First-principles data

Task: estimate the PBEsol result for Cd2In3GaO8 (space group R-3m).
Answer: calculated band gap 1.0 eV

In the lab, SrCuO2 (Cmcm) shows a = 3.58, b = 16.33, c = 3.92 Å (on the paper's own axes). In the lab, SrCuO2 (Cmcm) at ambient pressure shows a density of 5.32 g/cm³ (single crystal, X-ray density).
Q: What does r²SCAN give for SrCuO2 (space group Cmcm) (at a pressure of 5 GPa)?
A: The lattice constant a is 3.482 Å, the lattice constant b is 16.03 Å, the lattice constant c is 3.885 Å, the density is 5.609 g/cm³, the mean distance to the nearest neighbour is 2.021 Å and the shortest distance from Sr to its first shell of neighbours is 2.450 Å.

Q: What does PBEsol give for YPd2In (space group Fm-3m)?
A: The resistivity at 300 K is 23 μΩ cm.

Task: estimate the BLYP result for BaMg3Se4 (space group Pm-3m) (remark: doubtful: it includes the strain energy of another functional's geometry).
Answer: energy of mixing from MgSe and BaSe in the Fm-3m structure 273.2 meV/atom